DFT results

Formula & Space group & Functional & Bulk modulus [GPa] & experiment \\
\hline
LaBi & Fm-3m & PET-MAD-S 1.6 (machine-learned potential) & 40 & bulk modulus 52 GPa (rock salt (B1), powder, high-pressure synchrotron XRD) \\
ordered K$_{0.5}$Na$_{0.5}$GaO$_{2}$ & P1, #1 & SevenNet-0 (machine-learned potential) & 114 & - \\
ordered AlP$_{0.5}$As$_{0.25}$Sb$_{0.25}$ & R3m, #160 & DFT-PBEsol & 72 & - \\
Ga$_{3}$NAs$_{2}$ & I-4m2, #119 & DFT-PBE & 80 & - \\
RuPdCo$_{2}$Ge$_{4}$ & Pm, #6 & PET-OMat-S (machine-learned potential) & 148 & - \\
MoOSe & P4/nmm, #129 & DFT-PBE & 38 & - \\
GaBNSb & P3m1 & MACE-MPA-0 (machine-learned potential) & 60 & - \\
TiNbGe4 & Amm2 & PET-OMAD-S (machine-learned potential) & 123 & - \\
hexagonal close-packed iridium & - & GFN1-xTB (tight binding) & 208 & Ir (phase not stated): bulk modulus 355 GPa (measurement temperature between 1 and 300 K) \\
ordered Sc$_{0.5}$In$_{0.5}$N & P4/mmm, #123 & DFT-PBEsol & 194 & - \\
alpha-quartz SiO2 & P3221 & BKS (force field) & 41 & bulk modulus 37 GPa (quartz, adiabatic) \\
Al$_{3}$AsSb$_{2}$ & P3m1, #156 & DFT (LDA) & 61 & - \\
CsRbMnH$_{6}$ & F-43m, #216 & DFT-PBEsol & 14 & - \\
LiBiPCl & Pmn21 & PET-MAD-S 1.6 (machine-learned potential) & 22 & - \\
ordered In$_{0.5}$Ga$_{0.5}$S & P-6m2, #187 & SevenNet-0+D3(BJ) (machine-learned potential) & 37 & - \\
Rb$_{4}$GaVF$_{12}$ & P-3m1, #164 & DFT-PBEsol & 14 & - \\
LiYS$_{2}$ & R-3m, #166 & PET-MAD-S 1.6 (machine-learned potential) & 50 & - \\
Ag$_{2}$InSn & P-6m2, #187 & PET-MAD-S 1.6 (machine-learned potential) & 61 & - \\
InCuTa$_{2}$O$_{6}$ & R32, #155 & MACE-MPA-0 (machine-learned potential) & 112 & - \\
Sn2BrI3 & P3m1 & SevenNet-l3i5+D3(BJ) (machine-learned potential) & 13 & - \\
H$_{4}$MgO$_{2}$Cl$_{2}$ & C2/m, #12 & DFT-PBEsol & 22 & - \\
ordered Cd$_{0.25}$Hg$_{0.25}$Mg$_{0.5}$Se & Pmm2, #25 & DFT-PBE & 44 & - \\
TiMoAl$_{4}$ & Amm2, #38 & PET-OMAD-S (machine-learned potential) & 120 & - \\
Cu$_{5}$AuSn$_{2}$ & Amm2, #38 & PET-OMAD-S (machine-learned potential) & 112 & - \\
ordered Sc$_{0.6}$Al$_{0.4}$N & Immm, #71 & PET-OMat-S (machine-learned potential) & 210 & - \\
Mn3Fe3Sn2 & P-6m2 & SevenNet-l3i5 (machine-learned potential) & 162 & - \\
Si$_{2}$CSn & Pmm2, #25 & DFT-PBE & 95 & - \\
ordered Sc$_{0.5}$In$_{0.25}$Al$_{0.25}$N & P2/m, #10 & DFT-PBEsol & 212 & - \\
Mg$_{2}$FeB$_{6}$ & C2/m, #12 & MACE-MPA-0 (machine-learned potential) & 188 & - \\
MnCoNi$_{6}$ & C2/m, #12 & MACE-MPA-0 (machine-learned potential) & 189 & - \\
LaGa$_{3}$B$_{4}$O$_{12}$ & R32, #155 & SevenNet-l3i5 (machine-learned potential) & 163 & - \\
Ba2ZrPbO6 & P4/mmm & DFT-PBEsol & 141 & - \\